{"compound": "AmSb", "space_group": "R3̄m, rhombohedral", "method": "DFT (PBEsol)", "magnetic moment [Bohr magnetons per atom]": 0.00}
{"compound": "O₃SrTi", "space_group": "Amm2, orthorhombic", "measured": "O3SrTi (Pm-3m): formation enthalpy = -1672.4 kJ/mol (298 K)", "method": "DFT (PBEsol)", "ΔHf [eV/atom]": -3.28}
{"compound": "Au₂BiSn", "space_group": "Pmmn, orthorhombic", "method": "DFT (PBEsol)", "energy per atom referenced to the Cm structure [meV/atom]": -2.90}
{"compound": "Al₂Ir₃Ta", "space_group": "P4/mmm, tetragonal", "system": "under 20 GPa", "method": "DFT (PBEsol)", "volume [Å^3/atom]": 13.2}
{"compound": "IrNi7Ge4", "space_group": "P-3m1", "method": "r2SCAN meta-GGA", "ΔHf [eV/atom]": -0.22}
{"compound": "Nb₄Ti", "space_group": "C2/m, monoclinic", "system": "uniaxially strained by +1.6% along [100]", "method": "r2SCAN+rVV10", "D(E) averaged from about 0.2 eV below to about 0.2 eV above EF [states/eV per atom]": 1.306}
{"compound": "C18H14O2Se2", "space_group": "P-1", "system": "+1.5% biaxial strain in the (010) plane", "method": "r2SCAN+D3(BJ)", "volume [Å^3/atom]": 10.9}
{"compound": "As₂Bi₃Ga₅", "space_group": "I4̄m2, tetragonal", "method": "r2SCAN meta-GGA", "calculated bandgap energy [eV]": 0.00}
{"compound": "CaPdAu", "space_group": "Imma", "method": "DFT (PBEsol)", "D(E) averaged from about 0.2 eV below to about 0.2 eV above EF [states/eV per atom]": 0.307, "polycrystalline shear modulus in the Voigt-Reuss-Hill approximation [GPa]": 43.28, "polycrystalline Young's modulus (Hill) [GPa]": 114.2, "Poisson's ratio (Hill)": 0.320, "longitudinal wave velocity of the polycrystalline aggregate [km/s]": 4.082, "S-wave velocity of the polycrystalline material [km/s]": 2.101}
{"compound": "MoO₆Sr₃", "space_group": "P2₁/c, monoclinic", "system": "+2% equibiaxial strain in (100)", "method": "r2SCAN meta-GGA", "effective mass of electrons [m0]": 1.07}
{"compound": "InMg₂Y₃", "space_group": "Cmmm, orthorhombic", "method": "MACE-MPA-0 (machine-learned potential)", "polycrystalline shear modulus in the Voigt-Reuss-Hill approximation [GPa]": 27.21, "polycrystalline Young's modulus (Hill) [GPa]": 68.82, "Poisson's ratio (Hill)": 0.265, "longitudinal wave velocity of the polycrystalline aggregate [km/s]": 4.403, "S-wave velocity of the polycrystalline material [km/s]": 2.491, "Debye characteristic temperature from elastic data [K]": 274.4}
{"compound": "Bi₂CuNaO₂S₂", "space_group": "P4̄m2, tetragonal", "method": "r2SCAN+D3(BJ)", "ρ_calc [g/cm^3]": 7.421, "average nearest-neighbor distance [Å]": 2.418, "lattice parameter a [Å]": 3.938, "unit-cell edge length c [Å]": 8.667, "mean distance d_avg of the 4 nearest atoms from the Na site [Å]": 2.510}
{"compound": "GePdS₂Se", "space_group": "C2/m, monoclinic", "system": "+0.75% equibiaxial strain in (010)", "method": "revTPSS", "effective mass of electrons [m0]": 0.41}
{"compound": "Ir₂Mo₅Nb", "space_group": "P4̄m2, tetragonal", "method": "HSE06 hybrid DFT", "D(E) averaged from about 0.2 eV below to about 0.2 eV above EF [states/eV per atom]": 0.658}
{"compound": "Ga₂Ti", "space_group": "Cmmm, orthorhombic", "method": "DFT (PBEsol)", "volume [Å^3/atom]": 15.3}
{"compound": "AsIn₃PSb", "space_group": "Pm, monoclinic", "system": "uniaxially strained by -1.2% along [100]", "method": "HSE06 hybrid DFT", "calculated bandgap energy [eV]": 0.23}
{"compound": "Ag3BiSe4", "space_group": "I-42m", "method": "DFT-LDA", "D(E) averaged from about 0.2 eV below to about 0.2 eV above EF [states/eV per atom]": 0.526}
{"compound": "AgBC4N4", "space_group": "P-43m", "method": "HSE06 hybrid DFT", "effective mass of electrons [m0]": 2.37}
{"compound": "GeSb₂Te₄", "space_group": "R3m, rhombohedral", "method": "BEEF-vdW", "volume [Å^3/atom]": 34.1}
{"compound": "BeSe₄Zn₃", "space_group": "P4̄3m, cubic", "system": "uniaxial ε_[001] = +3%, ε⊥ = 0", "method": "HSE06 hybrid DFT", "calculated bandgap energy [eV]": 2.73}
{"compound": "C₉H₈BrNO₂", "space_group": "P1̄, triclinic", "method": "r2SCANh", "calculated smallest direct gap [eV]": 2.863}
{"compound": "Ni₅PtRu₄", "space_group": "Amm2, orthorhombic", "method": "DFT (PBEsol)", "D(E) averaged from about 0.2 eV below to about 0.2 eV above EF [states/eV per atom]": 1.418}
{"compound": "BrCl₆Cs₂Cu", "space_group": "I4/mmm, tetragonal", "method": "DFT (PBEsol)", "remark": "without LO-TO splitting", "highest phonon wavenumber at q = 0 (without LO–TO splitting) [1/cm]": 371}
{"compound": "C₇H₉NO₂S", "space_group": "P1, triclinic", "measured": "volume = 10.14 Å³/atom (295 K, diffraction)", "method": "r2SCAN+D3(BJ)", "volume [Å^3/atom]": 9.4}